YPaO4 [I4_1/amd, tetragonal]; DFT-r2SCAN; calculated E_g (direct) 3.385 eV
wurtzite MgO [P6_3mc, hexagonal], (10-10) slab, 5.7 Å film; TPSS; calculated E_g (direct) 3.252 eV [experiment: bulk MgO (NaCl type, Fm-3m): band gap = 8.0 eV]
Si [Ia-3, cubic], (110) slab, 7.1 Å film, hydrogen-capped; DFT-r2SCAN; calculated E_g (direct) 1.326 eV [experiment: bulk Si (Ia-3): band gap = 0.03 eV (far-infrared transmission)]
rhombohedral GeSe, free-standing 2D crystal, 1 layer; rSCAN; calculated E_g (direct) 2.792 eV [experiment: GeSe (Pnma): smallest direct gap = 1.52 eV (nanostructure, 4 layers, diffuse reflectance)]
GeBi2S2Te2 [R3m, rhombohedral], free-standing 2D crystal, 1 layer; HSEsol; calculated E_g (direct) 1.468 eV
A-type Y2O3 [P-3m1, trigonal]; HSE06@PBE; calculated E_g (direct) 6.075 eV [experiment: Y2O3 (Ia-3): band gap = 5.6 eV (approximate value)]
anatase (TiO2), (110) slab, 4.0 Å film; DFT-HSE06; calculated E_g (direct) 3.490 eV [experiment: bulk TiO2 (anatase, I41/amd): smallest direct gap = 3.98 eV (experiment quoted from earlier work)]
Ba2LaSbO6 [C2/m, monoclinic], (010) slab, 12.1 Å film; rev-vdW-DF2; calculated E_g (direct) 1.769 eV
beta-HgS; DFT-HSE06; calculated E_g (direct) 0.406 eV [experiment: HgS (F-43m): optical gap = 0.54 eV (film, absorption edge from transmission and reflection)]
YAgF4 [R-3m, rhombohedral], (11-20) slab, 7.9 Å film; DFT-HSE06; calculated E_g (direct) 4.738 eV
orthorhombic CsPbBr3; HSE06@PBE; calculated E_g (direct) 3.749 eV
ordered Cd0.5Zn0.5S [P3m1, trigonal], (11-20) slab, 7.9 Å film; HSE06@PBE; calculated E_g (direct) 3.161 eV
ordered Mg0.5Zn0.5Se [P3m1, trigonal], (11-20) slab, 6.2 Å film; HSE06+D4; calculated E_g (direct) 3.426 eV
ordered In0.5Ga0.5S [R3m, rhombohedral]; LDA (VWN); calculated E_g (direct) 0.698 eV
ordered Mg0.5Cd0.5Te [P3m1, trigonal], (11-20) slab, 6.9 Å film; PBE0@PBE; calculated E_g (direct) 3.641 eV
HfSnS4 [C2/m], sheet, 1 layer; DFT-PBE; calculated E_g (direct) 0.955 eV
KAlF4 [I-4m2, tetragonal], (100) slab, 18.3 Å film; HSE06@PBE; calculated E_g (direct) 8.304 eV
zinc-blende SiGe [F-43m], (110) surface, 21.8 Å film, hydrogen-capped; HSE06@PBE; calculated E_g (direct) 1.431 eV
antifluorite Na2Te, (311) slab, 8.7 Å film; HSE06@PBE; calculated E_g (direct) 2.074 eV
GaAlAs2 [P3m1], (11-20) surface, 10.0 Å film; WC; calculated E_g (direct) 1.560 eV
YAlInN3 [P3m1, trigonal], (11-20) slab, 4.8 Å film; DFT-PBE (remark: doubtful: the gap is so narrow that the bands may be crossed or inverted); calculated E_g (direct) 0.191 eV
ordered In0.5Ga0.5As [P3m1, trigonal], (11-20) slab, 4.1 Å film; DFT-PBE; calculated E_g (direct) 1.724 eV [experiment: bulk In0.5Ga0.5As (alloy, F-43m): band gap = 0.75 eV]
ordered Mg0.25Zn0.75O [Amm2, orthorhombic], (010) slab, 11.9 Å film; HSE06@PBE; calculated E_g (direct) 0.204 eV [experiment: Mg0.25Zn0.75O (alloy, P63mc): band gap = 3.83 eV (film, optical absorption)]
Ga4AlAs5 [Cm]; HSE06@PBE; calculated E_g (direct) 1.077 eV [experiment: Al0.2Ga0.8As (alloy, F-43m): band gap = 1.76 eV (film, low temperature, -400 mV bias, photocurrent onset)]
Ag2O, (111)-oriented film, about 8 Å thick, with S for the outermost O; DFT (LDA); calculated E_g (direct) 1.013 eV
hexagonal CdTe; DFT-PBEsol; calculated E_g (direct) 0.688 eV [experiment: CdTe (P63mc): band gap = 1.47 eV (film, UV-Vis absorption)]
Be3ZnSTeSe2 [Cm, monoclinic]; DFT-PBE; calculated E_g (direct) 1.755 eV
ilmenite-type CdSnO3; PBE0@PBE; calculated E_g (direct) 3.507 eV [experiment: band gap = 3.07 eV (ilmenite)]
3C-SiC, (110) slab, 7.7 Å film, hydrogen-capped; HSE06@PBE; calculated E_g (direct) 3.145 eV [experiment: bulk SiC (cubic, F-43m): smallest direct gap = 6.0 eV (300 K)]
LiBiCl4 [C2/m], sheet, 1 layer; DFT-HSE06; calculated E_g (direct) 4.121 eV
Hf2TiS6 [C2/m, monoclinic]; DFT-HSE06; calculated E_g (direct) 1.397 eV
ordered HgSe0.8Te0.2 [I-4m2, tetragonal], (100) slab, 6.6 Å film; PBEsol+D3; calculated E_g (direct) 0.877 eV